Compound	Symmetry	System	measured	Theory	Computed lowest direct band-gap energy E_dir [eV]
orthorhombic MgZn₂O₃	Imm2	+2% biaxial strain in the (001) plane	MgZn2O3 (alloy, P63mc): band gap 3.99 eV (film, optical transmission)	HSE06@PBE	3.107
Hf3TiO8	P2/m	at 3 GPa	-	r²SCANh	3.685
monoclinic SiO₂	C2/c	-	SiO2 (P42/mnm): optical gap 8.75 eV (single crystal, 290 K, optical absorption threshold)	HSE06@PBE	7.403
K2NiF4-type Sr₂HfO₄	-	-	-	HSE03	5.179
tetragonal Ruddlesden-Popper Sr₃Hf₂O₇	I4/mmm	-2% uniaxial strain along [110]	-	PBE	4.055
In3GaO6	R3	-3% biaxial strain in the (0001) plane, other dimensions held	-	PBE	1.832
hexagonal GeSiO₄	P6₃mc	-	-	r²SCAN+rVV10	5.062
Li2TaNbO6	R-3	+1% biaxial strain in the (0001) plane	-	mBJ	3.802
CuAu-I ordered GaInAs₂	-	+0.5% biaxial strain in the (001) plane	unstrained Ga0.5In0.5As (alloy, F-43m): band gap 0.75 eV	r²SCAN0	1.565
orthorhombic Ga₂S₂Se	Imm2	+2.4% biaxial strain in the (100) plane, other dimensions held	-	GW (G0W0@PBE)	1.681
monoclinic TlAg₃Se₂	C2/m	-2.4% biaxial strain in the (001) plane, other dimensions held	-	HSE06@PBE	1.162
NaAgClI	P4/mmm	-	-	HSE06	4.008